First-principles data

| Formula | Symmetry | System | Method | Remark | Result | experiment |
|---|---|---|---|---|---|---|
| monoclinic La3Co2Sn7 | P2/m | Sn(Co)⁰, 24-atom simulation cell, with respect to the elemental phases | DFT (PBEsol) | - | E_form 1.84 eV | - |
| trigonal Mg2SiO4 | P-3m1 | - | HSE06+SOC | - | calculated largest gap near E_F 6.713 eV; calculated HOMO-LUMO gap 6.713 eV | Mg2SiO4 (forsterite, Pnma): band gap = 8.4 eV (single crystal) |
| orthorhombic ordered Mg0.5Hg0.5Se0.5Te0.5 | Pmm2 | V(Hg)⁰, 32-atom simulation cell | DFT (PBEsol) | - | calculated largest gap near E_F 0.607 eV; calculated HOMO-LUMO gap 0.000 eV | - |
| Cs2AgPbBrCl5 | I4 | - | DFT (PBEsol) | - | calculated density 4.558 g/cm³; ⟨d_NN⟩ 2.841 Å; lattice constant a 7.506 Å; lattice parameter c 10.84 Å; average distance from Cl to its 2 nearest neighbors 2.654 Å; average distance from Br to its 2 nearest neighbors 2.768 Å | - |
| orthorhombic TiMnSb | Pnma | (100) facet, slab thickness = 13.4 Å | DFT (PBEsol) | doubtful | net spin moment 0.51 Bohr magnetons per atom | - |
| rhombohedral MnHgTe2 | R-3m | (11-20) facet, slab thickness = 5.7 Å | HSE06 hybrid DFT | - | calculated bandgap 0.00 eV | - |
| tetragonal Sc3GeN | P4/mbm | (100) facet, slab thickness = 6.1 Å | r2SCAN meta-GGA | - | vacuum work function 2.77 eV | - |
| durangite (NaAlAsO4F) | - | (010) facet, slab thickness = 8.5 Å | DFT (PBEsol) | - | IP 4.25 eV | - |
| monoclinic W3SnS4Se4 | Pm | - | rev-vdW-DF2 | - | DOS within ~0.4 eV of E_F 0.225 states/eV per atom | - |
| PbFCl-type TbOCl | - | (100) facet, slab thickness = 5.8 Å | r2SCAN meta-GGA | doubtful: the cell isn't fully relaxed | IP 4.15 eV | - |
| orthorhombic RuPd5GeSi2 | Amm2 | - | HSE06 hybrid DFT | doubtful: it includes the strain energy of another functional's geometry | E_f -0.68 eV per atom | - |
| Pt2Ni | I4/mmm | (001) surface, 22.0 Å film | MEAM (force field) | - | surface energy per unit area 2.02 J m-2 | - |
| In2PbF4 | - | atomically thin sheet | r²SCAN+rVV10 | - | electron affinity 2.58 eV | - |
| triclinic BiTaO4 | - | Fe(Ta) (site 2 of 2), 25% Fe doping | DSH | - | calculated largest gap near E_F 2.762 eV; calculated HOMO-LUMO gap 2.762 eV; M_tot per cell 5 μ_B; largest atomic spin magnetic moment 4.357 μ_B | undoped BiTaO4 (P-1): band gap = 2.77 eV (powder, UV-visible diffuse reflectance) |
| orthorhombic KTlCu2Cl4 | I222 | (010) facet, slab thickness = 14.7 Å | r2SCAN meta-GGA | - | ⟨d_NN⟩ 2.380 Å; slab thickness between the outermost nuclei 14.18 Å; shortest interatomic distance 2.111 Å | - |
| SrLa2SnO6 | R3 | - | DFT (PBEsol) | - | lattice constant a 5.980 Å; lattice parameter c 15.06 Å | - |